DFT results

formula, symmetry, case, theory, result, observed
Sn3As2, Pn-3m, -, PBEsol, lattice constant a 6.687 Å; density 5.619 g/cm³; mean distance to the nearest neighbour 2.896 Å; shortest distance from Sn to its first shell of neighbours 2.896 Å; longest distance from Sn to its first shell of neighbours 2.896 Å, -
Ba3Co4Ge16, I4/mmm, -, PBE, lattice constant a 6.411 Å; lattice constant c 22.46 Å, -
CoNi4Si10, R-3m, -2.4% (0001) biaxial strain, LDA, lattice constant a 3.682 Å; lattice constant c 47.03 Å; density 5.185 g/cm³; mean distance to the nearest neighbour 2.268 Å; shortest distance from Ni to its first shell of neighbours 2.265 Å; longest distance from Ni to its first shell of neighbours 2.370 Å, -
TiSnTe4, P2/m, -, PBE+D3(BJ), lattice constant a 6.174 Å; lattice constant b 3.828 Å; lattice constant c 7.277 Å; density 6.545 g/cm³; mean distance to the nearest neighbour 2.793 Å; β of the conventional cell 93.01 °, -
AuBiV2O6, Pmm2, -, PBEsol, lattice constant a 3.442 Å; lattice constant b 7.446 Å; lattice constant c 5.022 Å; density 7.792 g/cm³; mean distance to the nearest neighbour 1.918 Å, -
PdAu, R-3m, +0.75% (10-10) biaxial strain, PBEsol, lattice constant a 2.817 Å; lattice constant c 13.88 Å; density 15.72 g/cm³; mean distance to the nearest neighbour 2.817 Å; shortest distance from Au to its first shell of neighbours 2.817 Å; longest distance from Au to its first shell of neighbours 2.851 Å, -
MgBi2TiO6, R-3, -1.5% (0001) biaxial strain, PBEsol, lattice constant a 5.551 Å; lattice constant c 13.43 Å; density 8.144 g/cm³; mean distance to the nearest neighbour 2.043 Å; shortest distance from Ti to its first shell of neighbours 1.954 Å; longest distance from Ti to its first shell of neighbours 1.954 Å, -
trigonal tellurium, P3221, pressure: 1.5 GPa, PBE+D3(BJ), lattice constant a 4.228 Å; lattice constant c 5.974 Å; density 6.875 g/cm³; mean distance to the nearest neighbour 2.921 Å; shortest distance from Te to its first shell of neighbours 2.921 Å; longest distance from Te to its first shell of neighbours 2.921 Å, "Te (A8, P3121) at ambient pressure: a = 4.45 Å (293 K); Te (metallic, P3121) at ambient pressure: density 6.25 g/cm³ (293 K)"
Hf2Ti3N5, R-3m, -, PBE, lattice constant a 3.109 Å; lattice constant c 37.60 Å; density 9.033 g/cm³; mean distance to the nearest neighbour 2.176 Å; shortest distance from N to its first shell of neighbours 2.138 Å; longest distance from N to its first shell of neighbours 2.223 Å, -
CdZnSeTe, R3m, -, LDA, lattice constant a 4.218 Å; lattice constant c 21.05 Å; density 5.905 g/cm³; mean distance to the nearest neighbour 2.554 Å; shortest distance from Zn to its first shell of neighbours 2.522 Å; longest distance from Zn to its first shell of neighbours 2.588 Å, -
Ni3AgIn6, P3m1, -1.2% (11-20) biaxial strain, PBEsol, lattice constant a 4.408 Å; lattice constant c 10.63 Å; density 8.931 g/cm³; mean distance to the nearest neighbour 2.597 Å; shortest distance from Ag to its first shell of neighbours 2.760 Å; longest distance from Ag to its first shell of neighbours 3.017 Å, -
Ba4Ti3O10, Cmce, -, PBEsol, lattice constant a 5.633 Å; lattice constant b 5.636 Å; lattice constant c 29.07 Å; density 6.139 g/cm³; mean distance to the nearest neighbour 2.137 Å; shortest distance from Ba to its first shell of neighbours 2.715 Å, -
cubic lanthanum gallate, -, pressure: 4 GPa, PBEsol, lattice constant a 3.843 Å; density 7.510 g/cm³; mean distance to the nearest neighbour 2.081 Å; shortest distance from Ga to its first shell of neighbours 1.921 Å; longest distance from Ga to its first shell of neighbours 1.921 Å; change in volume -1.926 %, "LaGaO3 (perovskite, Pnma) at ambient pressure: density 7.208 g/cm³ (from unit-cell volume)"
AuScSn2O6, Pmm2, pressure: 10 GPa, PBEsol, lattice constant a 3.863 Å; lattice constant b 7.911 Å; lattice constant c 3.972 Å; density 7.870 g/cm³; mean distance to the nearest neighbour 2.026 Å; shortest distance from Au to its first shell of neighbours 2.279 Å, -
Ni3Cu3Sn2, Pm, -, PBEsol, lattice constant a 5.271 Å; lattice constant b 4.248 Å; lattice constant c 5.322 Å; density 9.615 g/cm³; mean distance to the nearest neighbour 2.540 Å; β of the conventional cell 118.9 °, -
Pb2STe, P4/nmm, at 1.5 GPa, r²SCAN, lattice constant a 4.408 Å; lattice constant c 12.38 Å; density 7.927 g/cm³; mean distance to the nearest neighbour 2.972 Å; shortest distance from S to its first shell of neighbours 2.912 Å; longest distance from S to its first shell of neighbours 3.117 Å, -
α-cesium lead bromide, -, pressure: 2 GPa, PBE, lattice constant a 5.837 Å; density 4.842 g/cm³; mean distance to the nearest neighbour 3.160 Å; shortest distance from Pb to its first shell of neighbours 2.918 Å; longest distance from Pb to its first shell of neighbours 2.918 Å; change in volume -8.384 %, "CsPbBr3 (orthorhombic, Pnma) at ambient pressure: density 4.87 g/cm³ (300 K); CsPbBr3 (perovskite, Pm-3m) at ambient pressure: a = 5.874 Å (high-temperature form)"
Si, Pm-3m, at 10 GPa, PBE, lattice constant a 2.462 Å; density 3.125 g/cm³; mean distance to the nearest neighbour 2.462 Å; shortest distance from Si to its first shell of neighbours 2.462 Å; longest distance from Si to its first shell of neighbours 2.462 Å; change in volume -7.793 %, Si (phase not stated) at ambient pressure: density 2.33 g/cm³ (p+ diffused layer)
hexagonal Ni2In, P63/mmc, at 4 GPa, r²SCAN, lattice constant a 4.237 Å; lattice constant c 5.142 Å; density 9.648 g/cm³; mean distance to the nearest neighbour 2.488 Å; shortest distance from Ni to its first shell of neighbours 2.446 Å; longest distance from Ni to its first shell of neighbours 2.763 Å, "Ni2In (P63/mmc) at ambient pressure: a = 4.265, c = 5.163 Å (diffraction)"
W3MoSe8, Imm2, +1.5% strain applied along the [001] axis, rVV10, lattice constant a 3.343 Å; lattice constant b 26.25 Å; lattice constant c 5.895 Å; density 8.210 g/cm³; mean distance to the nearest neighbour 2.572 Å; shortest distance from W to its first shell of neighbours 2.573 Å, -
RuAs4, P21/c, -1% (100) biaxial strain, PBE, lattice constant a 5.129 Å; lattice constant b 5.041 Å; lattice constant c 7.494 Å; density 6.971 g/cm³; mean distance to the nearest neighbour 2.444 Å; shortest distance from As to its first shell of neighbours 2.433 Å, -
BiSbSeTe2, -, ultrathin sheet, PBE, lattice constant a 4.287 Å; mean distance to the nearest neighbour 3.038 Å; height between the outermost atoms 7.191 Å, -
VTaO4, Cmc21, -, PBEsol, lattice constant a 3.518 Å; lattice constant b 16.01 Å; lattice constant c 4.887 Å; density 7.139 g/cm³; mean distance to the nearest neighbour 1.928 Å, -
Na2Bi2S3Se, Imm2, -0.8% strain applied along the [001] axis, PBE, lattice constant a 5.731 Å; lattice constant b 5.799 Å; lattice constant c 11.85 Å; density 5.389 g/cm³; mean distance to the nearest neighbour 2.835 Å; shortest distance from S to its first shell of neighbours 2.794 Å, -
MnAgBr2, R3m, -, PBEsol, lattice constant a 3.688 Å; lattice constant c 24.90 Å; density 5.480 g/cm³; mean distance to the nearest neighbour 2.516 Å, -
10H-SiC, P3m1, at 5 GPa, r²SCAN, lattice constant a 3.056 Å; lattice constant c 25.00 Å; density 3.293 g/cm³; mean distance to the nearest neighbour 1.871 Å; shortest distance from Si to its first shell of neighbours 1.870 Å; longest distance from Si to its first shell of neighbours 1.880 Å, "SiC (10H, P3m1) at ambient pressure: a = 3.08, c = 25.18 Å; SiC (phase not stated) at ambient pressure: density 3200 kg/m³ (filament)"
RbNaO, P4/nmm, pressure: 3 GPa, PBEsol, lattice constant a 4.320 Å; lattice constant c 6.309 Å; density 3.511 g/cm³; mean distance to the nearest neighbour 2.305 Å; shortest distance from Na to its first shell of neighbours 2.118 Å; longest distance from Na to its first shell of neighbours 2.118 Å, -
CSiO4, I41md, -2.4% uniaxial strain along [110], r²SCAN, lattice constant a 5.448 Å; lattice constant c 7.617 Å; density 3.060 g/cm³; mean distance to the nearest neighbour 1.409 Å; shortest distance from C to its first shell of neighbours 1.160 Å; longest distance from C to its first shell of neighbours 1.160 Å, -
TiTaSi4, F222, -, r²SCAN, lattice constant a 4.787 Å; lattice constant b 8.300 Å; lattice constant c 8.588 Å; density 6.641 g/cm³; mean distance to the nearest neighbour 2.535 Å; shortest distance from Ta to its first shell of neighbours 2.586 Å, -
CoBi2GeO6, R3, -0.75% (0001) biaxial strain, LDA, lattice constant a 5.451 Å; lattice constant c 13.36 Å; density 9.354 g/cm³; mean distance to the nearest neighbour 1.995 Å; shortest distance from Ge to its first shell of neighbours 1.869 Å; longest distance from Ge to its first shell of neighbours 1.941 Å, -
Sn6SiO8, P63mc, -0.8% biaxial strain in the (0001) plane, PBEsol, lattice constant a 7.204 Å; lattice constant c 11.84 Å; density 5.419 g/cm³; mean distance to the nearest neighbour 1.941 Å; shortest distance from Sn to its first shell of neighbours 2.069 Å; longest distance from Sn to its first shell of neighbours 2.095 Å, "unstrained Sn6SiO8 (P63mc): a = 7.374, c = 11.96 Å (diffraction)"
HfTiSi4, Amm2, -3.6% (010) biaxial strain, PBE, lattice constant a 3.486 Å; lattice constant b 3.714 Å; lattice constant c 13.62 Å; density 6.378 g/cm³; mean distance to the nearest neighbour 2.515 Å; shortest distance from Hf to its first shell of neighbours 2.643 Å, -